Calculated properties

We ran DFT (r2SCAN) on wurtzite BP [P6₃mc, no. 186] (remark: without LO-TO splitting) and found that its highest phonon wavenumber at q = 0 (without LO–TO splitting) is 817 cm^-1. In experiments on BP (zinc blende, F-43m), the highest zone-centre phonon is 794 cm⁻¹ (300 K, Raman scattering).
When Zn₇Al [P6̄m2, no. 187] is calculated with HISS+SOC, the density of states N(E) averaged over approximately EF ± 0.2 eV is 0.135 states/eV per atom.
When BeZn₅S₄Te₂ [P3m1, no. 156] is calculated with DFT (PBEsol), the elastic constant C13 is 38.26 GPa, the elastic constant C33 is 132.4 GPa, the elastic constant C44 is 28.04 GPa, the Poisson's ratio (Voigt–Reuss–Hill average) is 0.290, the polycrystalline longitudinal elastic wave velocity vl is 4.878 km/s and the speed of sound (shear waves, polycrystal) is 2.654 km/s.
We ran DFT (PBEsol) on Sr₅BaO₆ [C2/m, no. 12] and found that its static dielectric constant is 25.1.
When Ba₄GeP [P4/mmm, no. 123] is calculated with hybrid DFT (HSE06), the calculated band gap Eg is 0.00 eV.
We ran hybrid DFT (HSE06) on PtN₂ [Pa3̄, no. 205] (ε_[001] = -0.75%, uniaxial) and found that its calculated Eg (direct) is 2.677 eV.
When Ni₂PtAu₉ [C2/m, no. 12] is calculated with hybrid DFT (HSE06) (remark: doubtful), the atomic volume is 16.6 Å³ per atom.
When BeMg₃Te₄ [I4̄2m, no. 121] is calculated with DFT (PBEsol), the E_form is -0.68 eV/atom.
When MgZr₂Au₃ [P4/mmm, no. 123] is calculated with hybrid DFT (HSE06), the atomic volume is 19.0 Å³ per atom.
When Ti₂IrAg [P4/mmm, no. 123] is calculated with DFT (PBEsol), the E_form is -0.36 eV/atom.
We ran DFT (LDA) on MoOBr₂I₂ [C2/m, no. 12] (-0.75% (001) biaxial strain) and found that its wavenumber of the lowest-lying optical phonon at the Brillouin zone centre (negative if imaginary) is 58.36 cm^-1.
When Os3As2 [P-3m1] (+4.5% shear strain between [0001] and [11-20]) is calculated with WC, the density of states N(E) averaged over approximately EF ± 0.2 eV is 0.691 states/eV per atom.
When ZnPtAl₅ [P4/mmm, no. 123] is calculated with DFT (r2SCAN), the atomic volume is 16.6 Å³ per atom.
We ran DFT (PBEsol) on rock salt TaC [Fm3̄m, no. 225] (ε_[111] = -1.5%, uniaxial) and found that its atomic volume is 10.9 Å³ per atom. As measured, unstrained TaC (Fm-3m) has a volume of 11.04 Å³/atom (diffraction).
When Zn6S2Te3Se [P1] is calculated with DFT (LDA) (remark: doubtful: it includes the strain energy of another functional's geometry), the E_form is -0.60 eV/atom.
We ran hybrid DFT (HSE06) on BaMgNa2V2O8 [P-3] and found that its wavenumber of the lowest-lying optical phonon at the Brillouin zone centre (negative if imaginary) is 59.62 cm^-1.
We ran DFT (PBEsol) on Pb₃SnS₄ [C2/m, no. 12] (+1.5% (001) biaxial strain) and found that its strain-induced change in total energy is 3.476 meV per atom and its average in-plane normal stress (+ tensile, − compressive) is 1.492 GPa.
We ran DFT (PBEsol) on RuIr₂ [P3̄m1, no. 164] and found that its elastic constant C13 is 180.7 GPa, its elastic constant C33 is 761.8 GPa, its elastic constant C44 is 217.6 GPa, its Poisson's ratio (Voigt–Reuss–Hill average) is 0.235, its polycrystalline longitudinal elastic wave velocity vl is 6.010 km/s and its speed of sound (shear waves, polycrystal) is 3.538 km/s.
We ran CAM-B3LYP+SOC on BaCa₃S₄ [P4/mmm, no. 123] and found that its calculated Eg (direct) is 6.020 eV, its GH is 35.34 GPa, its Young's modulus (Voigt–Reuss–Hill average) is 86.93 GPa, its elastic constant C11 is 97.72 GPa, its elastic constant C12 is 39.50 GPa and its elastic constant C13 is 23.10 GPa.
We ran hybrid DFT (HSE06) on zinc-blende CdSe [F-43m] (-0.8% uniaxial strain along [111]) and found that its calculated band gap Eg is 1.48 eV. In the lab, unstrained CdSe (zincblende, F-43m) shows a band gap of 1.7 eV (300 K).
We ran MACE-MPA-0 (machine-learned potential) on KVTe₃ [C222₁, no. 20] and found that its atomic volume is 32.6 Å³ per atom.
We ran DFT (PBEsol) on Ge₄SSe₃ [R3̄m, no. 166] and found that its wavenumber of the lowest-lying optical phonon at the Brillouin zone centre (negative if imaginary) is -81.54 cm^-1.
When Zn₄Si₃GeN₈ [P1, no. 1] (pressurized to 1.5 GPa) is calculated with DFT (PBEsol), the wavenumber of the lowest-lying optical phonon at the Brillouin zone centre (negative if imaginary) is 136.8 cm^-1, the mean clamped-ion dielectric constant is 5.354 and the static refractive index n(0) averaged over directions is 2.314.
We ran N12 on MgMn3AuSn [R3m] (remark: not the ground state; doubtful) and found that its density of states N(E) averaged over approximately EF ± 0.4 eV is 1.212 states/eV per atom.
We ran mBEEF on Nb₃Al₃Si₂C₄ [P3̄m1, no. 164] and found that its atomic volume is 12.2 Å³ per atom.
We ran PET-OMat-S (machine-learned potential) on Ti2Co [I4/mmm] and found that its wavenumber of the lowest-lying optical phonon at the Brillouin zone centre (negative if imaginary) is 179.7 cm^-1.
When Rb2In4IClBr4 [Cmmm] is calculated with DFT (LDA), the atomic volume is 34.4 Å³ per atom.
When HfTiS₄ [C2/c, no. 15] is calculated with DFT (r2SCAN) (remark: doubtful), the electron effective mass is 0.67 m₀.
We ran LDA (VWN) on NaZrS₂ [R3̄m, no. 166] and found that its density of states N(E) averaged over approximately EF ± 0.2 eV is 0.410 states/eV per atom and its Fermi-surface average of vF is 5.004 10⁵ m/s.
We ran DFT (PBEsol) on Ba2CrSbO6 [Fm-3m] (+1.5% biaxial strain in the (111) plane, other dimensions held) and found that its highest spin moment of any atom is 2.515 μB, its strain-induced change in total energy is 6.783 meV per atom and its average in-plane normal stress (+ tensile, − compressive) is 5.417 GPa.
When YCd₂SbO₆ [R3, no. 146] is calculated with AM05 (remark: doubtful: it includes the strain energy of another functional's geometry), the E_form is -1.81 eV/atom.
We ran hybrid DFT (HSE06) on Mg₂Co₃Ga [R3̄m, no. 166] (+1% (0001) biaxial strain) (remark: doubtful) and found that its atomic volume is 15.4 Å³ per atom.